| Compound | Symmetry | System | Functional | Remark | Result | lab value |
|---|---|---|---|---|---|---|
| LiNbCl₆ | R-3, no. 148 | - | PBE | - | elastic-constant Debye temperature TD 214.3 K | - |
| Mo₃PtS₈ | P-6m2, no. 187 | - | PBE+D3(BJ) | - | density of states N(E) averaged over approximately EF ± 0.4 eV 0.250 states/eV per atom | - |
| InGaPAs | P3m1, no. 156 | - | MACE-MPA-0 (machine-learned potential) | - | atomic volume 25.3 Å³ per atom | - |
| GaAlSb₂ | Cm, no. 8 | -2% (001) biaxial strain | r2SCAN+rVV10 | - | density of states N(E) averaged over approximately EF ± 0.2 eV 0.372 states/eV per atom | - |
| Na₂TaNbO₆ | R-3, no. 148 | -3% [0001] uniaxial strain | LDA | - | calculated Eg^dir 2.354 eV | - |
| Hf₂Ta₃WC₆ | C2, no. 5 | +2% [100] uniaxial strain | PBE | - | density of states N(E) averaged over approximately EF ± 0.4 eV 0.308 states/eV per atom; ΔE vs. the undeformed cell 6.274 meV/atom; uniaxial stress (tension positive) 9.105 GPa | - |
| Sn₈C₇Ge | P3m1, no. 156 | -0.8% (0001) biaxial strain | rev-vdW-DF2 | - | atomic volume 17.4 Å³ per atom | - |
| zinc-blende BP | F-43m, no. 216 | - | PET-OMAD-S+D3(BJ) (machine-learned potential) | - | G_VRH 136.8 GPa; VRH-averaged elastic modulus E 321.9 GPa; C11 308.2 GPa; C12 94.64 GPa; C44 161.4 GPa; νH 0.176 | shear modulus 136 GPa, Young's modulus 362 GPa (polycrystal, nanoindentation), C11 354 GPa (single crystal, picosecond interferometry at room temperature), C12 100 GPa (zincblende, 298 K, Brillouin scattering), C44 190 GPa (single crystal, picosecond interferometry at room temperature), Poisson's ratio 0.19 |
| Sn3Si3C4Ge2 | P3m1 | -3% uniaxial strain along [1-100] | rev-vdW-DF2 | - | density of states N(E) averaged over approximately EF ± 0.4 eV 0.143 states/eV per atom; ΔE vs. the undeformed cell 7.461 meV/atom; uniaxial stress (tension positive) -4.335 GPa | - |
| AsSbS3 | - | sheet | PBE | doubtful | electron affinity (EA) 5.19 eV | - |
| WMo₂VTe₈ | Pm, no. 6 | - | PBE | doubtful: it includes the strain energy of another functional's geometry | formation enthalpy -0.16 eV per atom | - |
| anti-CdCl2-type Cs₂O | R-3m, no. 166 | -3.6% (0001) biaxial strain | PBEsol | - | atomic volume 32.3 Å³ per atom | unstrained Cs2O (R-3m): volume 33.10 Å³/atom (diffraction) |